Calculated properties

Calculations on ordered PbZnSe0.5S0.5Te (space group #6) (constrained to the Pb2Sn2SeSTe2 lattice) with r²SCAN (remark: doubtful: a control may not isolate what it is meant to, or may not be quite as described; without LO-TO splitting) yield an ω_max(Γ) of 316 1/cm.

Calculations on BiZn4CsAs2 (space group #123) (ε_[001] = +2%, uniaxial) with HSE yield an average volume per atom of 26.3 Å3/atom.

Calculations on ordered Mg0.75Zn0.25Se0.25Te0.75 (space group #8) (+0.75% (100) biaxial strain) with r²SCAN yield a lowest zone-center optical phonon frequency (negative if imaginary) of 43.51 1/cm.

Calculations on Zn2Au3Mo (space group #123) with GGA-PBEsol yield a ρλ figure of merit for basal-plane transport of 7.771 10⁻¹⁶ Ω m², an out-of-plane (c-axis) ρλ product of 20.68 10⁻¹⁶ Ω m², a νH of 0.372, a longitudinal sound speed in the polycrystalline material of 4.015 km s⁻¹, a speed of sound (shear waves, polycrystal) of 1.815 km s⁻¹ and a Debye characteristic temperature from elastic data of 244.5 K.

With r²SCAN, we obtain for Cs2PoBrCl5 (space group #107) (+3% (100) biaxial strain) a lowest zone-center optical phonon frequency (negative if imaginary) of 21.96 1/cm, a relative permittivity εr (electronic contribution, averaged over directions) of 2.984 and a directionally averaged long-wavelength refractive index of 1.728.

Calculations on Y4AsP2Se (space group #10) (+1.5% (001) biaxial strain) with GGA-PBEsol yield a lowest zone-center optical phonon frequency (negative if imaginary) of 100.2 1/cm.

With HISS, we obtain for hexagonal Mn3Ge (space group #194) (+2.4% (0001) biaxial strain) a theoretical electronic band gap of 0.00 eV. Experiment gives unstrained Mn3Ge (phase not stated) a band gap of 0 eV (a metal, no gap).

With optB88-vdW, we obtain for La2BaSe3 (space group #164) a lowest zone-center optical phonon frequency (negative if imaginary) of 74.70 1/cm.

With r²SCAN, we obtain for Sn5C3Si2 (space group #8) a ΔEf of 0.64 eV atom⁻¹.

With r²SCAN, we obtain for VNbN2 (space group #25) (superlattice with 2/2 periodicity) a ΔEf of -1.27 eV atom⁻¹.

Calculations on ScGe (space group #63) with r²SCAN-L yield a mean density of states in a window of roughly ±0.2 eV centred on EF of 0.506 states/eV per atom and a Fermi velocity averaged over the Fermi surface of 4.411 10⁵ m/s.

With LDA, we obtain for ZnBeSe2 (space group #115) a static dielectric constant κ of 8.9.

With GGA-PBEsol, we obtain for Ge11C (space group P3m1) a lowest zone-center optical phonon frequency (negative if imaginary) of 39.65 1/cm.

With r²SCAN, we obtain for CdAs2 (space group #96) (remark: doubtful) a directionally averaged long-wavelength refractive index of 3.273.

Calculations on PdRuAs (space group #129) with LDA yield a theoretical electronic band gap of 0.00 eV.

With r²SCAN, we obtain for Zn4Si (space group #229) a ρ_calc of 5.456 g cm⁻³, an avg. NN distance rNN of 2.428 Å, a lattice parameter a of 5.607 Å and an average of the 2 shortest interatomic distances from the Zn site of 2.428 Å.

With GGA-PBEsol, we obtain for Pb2O3 (space group #14) (ε_[100] = +1%, uniaxial) (remark: doubtful) a static dielectric constant κ of 30.3. As measured, unstrained Pb2O3 (P21/c) has a static permittivity of 15 (powder, 300 K, dielectric measurement).

With PET-MAD-S 1.6 (machine-learned potential), we obtain for Ru2Rh4In5Ga (space group I4mm) (+3% uniaxial strain along [110], other dimensions held) a strain energy Es of 9.302 meV per atom and a uniaxial tensile stress (negative in compression) of 5.974 GPa.

Calculations on Mg2SnTl2Te4 (space group #12) with GGA-PBEsol yield a ΔEf of -0.48 eV atom⁻¹.

With AM05, we obtain for Nb3C2 (space group P4/mbm) a mean density of states in a window of roughly ±0.2 eV centred on EF of 0.437 states/eV per atom.

With r²SCAN, we obtain for Mg2CdSc6In3 (space group C2/m) (+2.4% biaxial strain in the (100) plane) an average volume per atom of 22.8 Å3/atom.

Calculations on GaIn2AgF6 (space group #164) with r²SCAN yield a conduction-band effective mass of 0.59 m₀.

Calculations on ordered ZrPtGe0.5Sn0.5 (space group #160) with PET-MAD-S 1.6 (machine-learned potential) yield a ΔEf of -1.11 eV atom⁻¹.

Calculations on Ga2Ge2O7 (space group #12) with r²SCAN yield a conduction-band effective mass of 0.28 m₀.